DFT results

Compound	Space group	Case	Functional	Remark	Result	experiment
MgZnSe2	R3m	-	PBE0@PBE	-	theoretical smallest direct gap 3.344 eV	-
Ir1 O8 Ta2 Ti1	No. 44	-	revTPSS	-	theoretical band gap 0.00 eV	-
Hf4S7Se	R3m	-	r2SCAN	-	volume 23.5 Å³ per atom	-
InGaAl6N8	C2/m	-	PBE	-	theoretical band gap 2.50 eV	-
Mo1 S4 W1	No. 164	-	SCAN	doubtful: it includes the strain energy of another functional's geometry	formation energy -0.90 eV per atom	-
C1 Nb3 O2	No. 164	-	PBE	-	density of states within about 0.2 eV of the Fermi level 0.378 states/eV per atom	-
Hg1 S2 Zn1	No. 164	-	PET-OMAD-S+D3(BJ) (machine-learned potential)	-	volume 21.2 Å³ per atom	-
In1 N2 Y1	No. 129	-	HSE06@PBE	-	theoretical band gap 1.70 eV	-
F1 Li1	No. 225	uniaxial [001] strain of +0.5%	HSE06@PBE	-	theoretical band gap 11.01 eV	unstrained F1 Li1 (Fm-3m): band gap = 13.7 eV (single crystal, optical absorption)
zinc-blende SiGe	-	-0.8% (001) biaxial strain	PBEsol	-	static dielectric constant 14.9	-
Cr1 Na1 O2	No. 12	-	RPBE	-	largest spin moment on one atom 2.768 μB	-
Co2 Ge1	No. 62	-	r2SCAN	-	density of states within about 0.4 eV of the Fermi level 0.691 states/eV per atom; spin polarisation near the Fermi level -40.38 %; largest spin moment on one atom 1.125 μB	-
Cu2 Gd1 Ir4 Zn6	No. 71	-	PBE+U	-	formation energy -0.27 eV per atom	-
Cd2 Mg6 S7 Se1	No. 8	-	PET-OMAD-S (machine-learned potential)	-	formation energy -1.20 eV per atom	-
BaSrTiHfO6	I-4	-	PBEsol	-	volume 13.0 Å³ per atom	-
Co1 F8 Mg3	No. 65	-	PBEsol	-	theoretical band gap 0.47 eV	-
rock-salt LaN	Fm-3m	+3% biaxial strain in the (001) plane	PBEsol	-	density 6.751 g/cm³; mean distance to the nearest neighbour 2.571 Å; shortest distance from La to its first shell of neighbours 2.571 Å; longest distance from La to its first shell of neighbours 2.704 Å; strain normal to the (001) plane -2.062 %	unstrained LaN (cubic, Fm-3m): density = 6.73 g/cm³ (298 K)
Fe1 Mn1 O6 Pb2	No. 123	-	PBE	-	density of states within about 0.2 eV of the Fermi level 0.352 states/eV per atom; spin polarisation near the Fermi level 45.09 %; largest spin moment on one atom 2.943 μB	-
In3N2As	Imm2	+2% biaxial strain in the (001) plane	PBEsol	-	lattice constant a 3.808 Å; lattice constant b 11.59 Å; lattice constant c 5.205 Å; density 6.466 g/cm³; mean distance to the nearest neighbour 2.246 Å; shortest distance from As to its first shell of neighbours 2.582 Å	-
C1 N1 Ti1 W1	No. 10	-	TPSS	-	density of states within about 0.2 eV of the Fermi level 0.512 states/eV per atom	-
argutite (GeO2)	-	+2% biaxial (001) strain at constant perpendicular cell length	LDA	-	theoretical smallest direct gap 1.125 eV	unstrained GeO2 (rutile, P42/mnm): band gap = 4.68 eV (10 K, optical absorption)
Ge3 O8 Sn1	No. 71	uniaxial [010] strain of -0.8%	PBEsol	-	longest distance from O to its first shell of neighbours 2.028 Å; mean transverse strain 0.114 %	-
Cd3 In1	No. 71	uniaxial [100] strain of -1.6%	PET-MAD-S 1.6 (machine-learned potential)	-	energy relative to the unstrained cell 1.580 meV/atom; uniaxial stress, positive in tension -1.419 GPa	-
Mg3ZnO4	P4/mmm	-3.6% uniaxial strain along [001], other dimensions held	PBE	-	static dielectric constant 12.7	-